First-principles data

Calculations on FeGeAl (I4mm, No. 107) with r2SCAN yield a volume of 13.1 Å3/atom. With BEEF-vdW, we obtain for Cu$_{5}$Pt$_{3}$ (I$\bar{4}$m2, No. 119) a volume of 13.8 Å3/atom. Calculations on HgS (Pnma) with HSE06+D3 yield a volume of 26.1 Å3/atom. In the lab, HgS (F-43m) shows a volume of 25.05 Å³/atom (diffraction). Calculations on LaAgSeSO8 (P3m1) with PBEsol yield a volume of 15.6 Å3/atom. With MACE-MPA-0 (machine-learned potential), we obtain for BaCs$_{2}$O$_{2}$ (P$\bar{1}$, No. 2) a volume of 32.5 Å3/atom. With PBEsol, we obtain for Hf$_{2}$LaKO$_{6}$ (Amm2, No. 38) a volume of 13.6 Å3/atom. Calculations on PbBa$_{2}$S$_{3}$ (P$\bar{3}$m1, No. 164) with PBEsol yield a volume of 29.7 Å3/atom. With PET-OMat-S (machine-learned potential), we obtain for BaCa2Zn2Ga2 (R-3m) a volume of 27.4 Å3/atom. With vdW-DF3-opt2, we obtain for Ni$_{2}$La$_{3}$O$_{6}$ (I4/mmm, No. 139) a volume of 13.7 Å3/atom. As measured, it has a volume of 13.83 Å³/atom (298 K, diffraction). With r2SCAN, we obtain for PdPtAgZn (I4/mmm) a volume of 15.1 Å3/atom. Calculations on TaZr2SiGe (Pmc21) with PET-MAD-S 1.6 (machine-learned potential) yield a volume of 18.0 Å3/atom. Calculations on Cu$_{3}$IrSc$_{4}$ (P4/mmm, No. 123) with r2SCAN+rVV10 yield a volume of 16.7 Å3/atom. Calculations on InTa$_{7}$ (Cmmm, No. 65) (under 6 GPa pressure) with PET-OMat-S (machine-learned potential) yield a volume of 18.1 Å3/atom. With HSE06, we obtain for Na$_{2}$HCl (P4/mmm, No. 123) a volume of 19.7 Å3/atom. Calculations on InAg$_{5}$F$_{8}$ (C2/m, No. 12) with PET-MAD-S 1.6 (machine-learned potential) (remark: doubtful: it relaxed to a cell whose proportions differ from the given one's by over 8%) yield a volume of 15.6 Å3/atom. With GFN1-xTB (tight binding), we obtain for InGa3Al4N2As6 (Cm) a volume of 20.9 Å3/atom. With MACE-MPA-0 (machine-learned potential), we obtain for Cr$_{4}$V$_{3}$Si (Pmmm, No. 47) a volume of 12.3 Å3/atom. With PBEsol, we obtain for HfPtCuIn (F-43m) a volume of 16.6 Å3/atom. With HSE06, we obtain for InPt$_{2}$ (P6$_{3}$/mmc, No. 194) ((0001) biaxial strain, ε = -1%) a volume of 16.6 Å3/atom. Calculations on Ga$_{5}$FeTa (P4/mmm, No. 123) ((001) biaxial strain, ε = -1.5%) with r2SCAN yield a volume of 14.9 Å3/atom. With SevenNet-l3i5 (machine-learned potential), we obtain for Ca2Pb4Se3S3 (P2/m) a volume of 27.5 Å3/atom. Calculations on W$_{2}$Zr$_{3}$ (I4/mmm, No. 139) (-0.8% [001] uniaxial strain) with r2SCAN yield a volume of 19.7 Å3/atom. Calculations on LiCu$_{3}$Au$_{4}$ (I4/mmm, No. 139) with MACE-MPA-0 (machine-learned potential) yield a volume of 15.1 Å3/atom. With SevenNet-0 (machine-learned potential), we obtain for YSiO (R$\bar{3}$m, No. 166) a volume of 16.9 Å3/atom. Calculations on LaSn2TaO6 (Fm-3m) with SCAN yield a volume of 15.8 Å3/atom. Calculations on Zr2TiPt4Si4 (Immm) (-2.4% uniaxial strain along [010]) with r2SCAN yield a volume of 15.9 Å3/atom. Calculations on chalcopyrite ZnSnAs2 (I-42d) (+2.4% uniaxial strain along [110]) with PBEsol yield a volume of 25.4 Å3/atom. When unstrained ZnSnAs2 (I-42d) is measured, the volume is 25.04 Å³/atom (diffraction). With PBEsol, we obtain for SrTiN2O8 (C2/c) a volume of 11.4 Å3/atom. Calculations on CuMoTi$_{6}$ (I4/mmm, No. 139) with PBEsol (remark: doubtful: it relaxed to a cell whose proportions differ from the given one's by over 8%) yield a volume of 15.6 Å3/atom. With r2SCAN, we obtain for In$_{2}$MnMo$_{3}$C$_{2}$ (P3m1, No. 156) a volume of 14.4 Å3/atom. With PBEsol, we obtain for PdSc$_{2}$Sb$_{3}$ (P$\bar{4}$m2, No. 115) a volume of 22.0 Å3/atom. With PBEsol, we obtain for Ru$_{3}$Mn (Pmmn, No. 59) a volume of 12.6 Å3/atom.